Computed values

At the r2SCAN+DMFT at 600 K with a fixed double counting, paramagnetic level, Ti4Ni4Ge7 (space group I4/mmm) shows a DMFT gap in the paramagnetic phase of 0.0 eV, a mass enhancement m*/m from DFT+DMFT of 1.18, an electronic specific heat coefficient γ per formula unit from dynamical mean-field theory of 23.2 mJ/(mol K²), a largest instantaneous local magnetic moment along one axis from DMFT of 1.60 μ_B and a largest PM-state long-lived site magnetic moment along one axis calculated with DMFT of 0.14 μ_B.
At the DFT (r2SCAN) level, Ti6C3O2 (space group C2/m, No. 12) shows a K0 of 213 GPa.
At the DFT (r2SCAN) level, lanthanum cobalt nickel arsenide (LaCoNiAs2) (space group P4/nmm, No. 129) shows a formation enthalpy of -0.83 eV/atom.
According to r2SCAN+D4, C2ONSF (space group Pca2_1, No. 29) has a total magnetic moment per atom of 0.00 μB/atom.
At the diffusion Monte Carlo on cohesion (with LDA's fixed nodes) level, Ba2TeCl2 (space group Pnma, No. 62) shows a DMC atomization energy per atom of 4.26 eV/atom.
At the hybrid DFT (HSE06) level, copper manganese gallium selenide (CuMnGaSe3) (space group I-42d, No. 122) shows a computed E_gap of 1.89 eV.
According to r2SCAN+U, nickel zirconium oxide (Ni2ZrO4) (space group Fd-3m, No. 227) has a shear elastic modulus of 52 GPa and a tensile modulus of 142 GPa.
At the HSE06 fit to orders, Monte Carlo level, Ca2V3O8 (space group C2/m) (transition: Curie) shows a Curie temperature from HSE06 energy mapping of 14 K.
According to DFT (r2SCAN), TcCuAl2 (space group P4/mmm) has a formation enthalpy of -0.42 eV/atom.
According to DFT (r2SCAN), a (130) slab of niobium nitride (Nb3N2) (space group Immm, No. 71) has a work function φ of 3.11 eV.
At the r2SCAN+rVV10 level, Zr5As2Te4 (space group C2/m, No. 12) (remark: the magnetic order is undecided) shows a total magnetic moment per atom of 0.04 μB/atom.
At the the RPA on the spins' coupling (on r2SCAN+U's orbitals) level, magnesium vanadium oxide (MgV2O5) (space group Cmcm, No. 63) shows an E_AFM − EFM (RPA) of -7 meV per magnetic atom.
According to r2SCAN+U, NiVF6 (space group R-3) has a formation enthalpy of -2.75 eV/atom.
According to DFT (r2SCAN), a (001) slab of calcium platinum silicide (Ca2PtSi2) (space group Immm, No. 71) has a work function φ of 2.32 eV.
At the DFT (r2SCAN) level, strontium tantalum oxide (Sr2Ta2O7) (space group Cmcm, No. 63) shows a shear elastic modulus of 77 GPa and a tensile modulus of 195 GPa.
At the revTPSS level, γ′-Ni3Al (space group Pm-3m) shows a formation enthalpy of -0.43 eV/atom. Experiment gives Ni3Al (Pm-3m) a formation enthalpy of -160 kJ/mol (give or take 0.017, at room temperature, by solution calorimetry).